Computed values

compound	symmetry	method	volume per atom [Å3/atom]	experiment
Dy2IrAg intermetallic	Fm-3m	DFT (r2SCAN)	21.2	-
ThMgSbN	P4/nmm	DFT (r2SCAN)	22.5	-
indium aluminum antimonide InAl2Sb3	Cmc21	r²SCAN+rVV10	30.8	-
Ni15Ge2O19	P-31m	r²SCAN+U	10.9	-
HfTa2Nb3Ga2 intermetallic	Pmm2	DFT (r2SCAN)	17.6	-
FeB-type MnB	Pnma	DFT (r2SCAN)	8.3	volume 8.59 Å³/atom (300 K, diffraction)
AlPS4	P-42c	r²SCAN+rVV10	24.0	AlPS4 (P222): volume 23.99 Å³/atom (diffraction)
lutetium platinum phosphide LuPtP	F-43m	HSEsol	18.5	-
Ti5CN4	I4/m	DFT (r2SCAN)	9.6	-
yttrium tantalum oxide YTa3O6	C2/m	DFT (r2SCAN)	12.9	-
LaRh3SiB	P-6m2	DFT-LDA	14.6	-
IrIn2 intermetallic	Fddd	DFT (r2SCAN)	20.0	-
Zr2Nb7Pb intermetallic	R-3m	DFT (r2SCAN)	19.5	-
Zn4H2SCl4	P3m1	hybrid DFT (HSE06)	24.1	-
RhPdBe2 intermetallic	Fm-3m	DFT (PBEsol)	10.6	-
HfNb2Te9	P21/m	vdW-DF-cx	27.0	-